| Compound | Symmetry | Case | Method | Remark | Magnetic moment [μ_B/atom] | observed |
|---|---|---|---|---|---|---|
| Co4GeIn | P-6m2, no. 187 | - | GGA-PBE | - | 0.7 | - |
| O4TaV | I4_1md, no. 109 | - | GGA-PBEsol | - | 0.3 | - |
| CsCl-type iron rhodium | - | - | GGA-PBE | - | 2.1 | saturation moment per atom 1.85 μB (CsCl-type, polycrystal, 52.0 at.% Rh; high-temperature ferromagnetic phase, extrapolated to 0 K, magnetization) |
| BaNiO6SrW | F-43m, no. 216 | uniaxial [001] strain of -0.8% | r²SCAN | - | 0.2 | - |
| CN7Ti4V4 | Amm2, no. 38 | - | r2SCAN+rVV10 | doubtful | 0.2 | - |
| HgMn2Sb4Zn | P-3m1, no. 164 | - | GGA-PBEsol | not the ground state | 0.6 | - |
| Au2FeMn | Pmmm, no. 47 | - | r²SCAN | - | 0.0 | - |
| Co2FeSi | Fm-3m | - | PBE+D2 | - | 1.3 | saturation moment per atom 1.45 μB (polycrystal, 4.2 K, SQUID magnetometry) |
| Se4VW | P-6m2, no. 187 | - | DFT-LDA | - | 0.1 | - |
| Cs3F5Fe | P4/mbm, no. 127 | - | PBE+U | - | 0.4 | - |
| K3FeF6 | Fm-3m | - | PBE+rVV10L | - | 0.5 | - |
| ilmenite TiFeO3 | R-3 | -2.4% biaxial strain in the (0001) plane | DFT-LDA | - | 0.8 | - |
| Co2Fe3Pt | P-3m1, no. 164 | - | rSCAN | - | 2.3 | - |
| LiMnO2 | Fddd | -2.25% biaxial strain in the (001) plane, other dimensions held | GGA-PBEsol | - | 0.0 | - |
| MgRu2 | Fd-3m | - | GGA-PBE | - | 0.3 | - |
| Co4FeNi | P3m1, no. 156 | (0001)-plane biaxial strain: +1% | GGA-PBEsol | - | 1.6 | - |
| AlAuMn2 | Pmmm, no. 47 | +1.5% (001) biaxial strain, out-of-plane dimension fixed | GGA-PBE | - | 1.6 | - |
| Fe2K2O4Rb | Fdd2, no. 43 | - | PBE+U | - | 1.0 | - |
| IrCoAl2 | P4/mmm | - | GGA-PBE | - | 0.1 | - |
| CaO6PbRu2 | I-42m, no. 121 | - | GGA-PBE | - | 0.0 | - |
| As2BaCoNi | I-4m2, no. 119 | - | GGA-PBEsol | doubtful | 0.1 | - |
| Fe4Co3 | R-3m | at 2.5 GPa | PW91 | - | 2.1 | - |
| CrCuF9Sr2 | P2_1, no. 4 | - | PBE+U | - | 0.2 | - |
| L10 NiFe | P4/mmm | +1.5% uniaxial strain along [001], other dimensions held | GGA-PBEsol | - | 1.6 | unstrained Fe0.5Ni0.5 (alloy, Fm-3m): saturation moment per atom 1.65 μB (magnetisation) |
| Co2Ir | I4/mcm, no. 140 | - | GGA-PBE | - | 1.3 | - |
| Fe2IrNi2Pd3 | Pmmm, no. 47 | - | GGA-PBEsol | - | 1.1 | - |
| AgCd2FeTe4 | Cm, no. 8 | (001)-plane biaxial strain: +2% | GGA-PBE | - | 0.5 | - |
| α′-CoFe | - | - | GGA-PBE | - | 2.3 | saturation moment per atom 2.35 μB (CsCl type (B2), atomically ordered) |
| NiWO4 | P2/c | +1.5% biaxial strain in the (001) plane, other dimensions held | PW91 | - | 0.3 | - |
| Mo2ReS5Se | P3m1, no. 156 | - | DFT-LDA | - | 0.0 | - |
| MoS4V | P-6m2, no. 187 | (0001)-plane biaxial strain: -2.4% | HSEsol | - | 0.2 | - |
| NbO8Ti2V | Pmmm, no. 47 | (001)-plane biaxial strain: -1.5% | GGA-PBE | - | 0.1 | - |